HSE06 predicts that Ga<sub>2</sub>NSb (space group #156) has a calculated energy gap of 0.00 eV.
Experimentally, unstrained Zn2GeO4 (R-3) has a volume of 13.41 Å³/atom (diffraction). rigid-ion Morse (force field) gives rhombohedral Zn<sub>2</sub>GeO<sub>4</sub> (-3% uniaxial deformation along [0001]) a volume per atom of 13.1 Å³ per atom.
HSE06 gives Co<sub>2</sub>Ti<sub>5</sub> (space group #15) a calculated energy gap of 0.00 eV.
HSE06+D3 predicts that Sn<sub>2</sub>TiS<sub>3</sub>Se<sub>3</sub> (space group #146) (-2% uniaxial deformation along [11-20]) has a volume per atom of 23.9 Å³ per atom.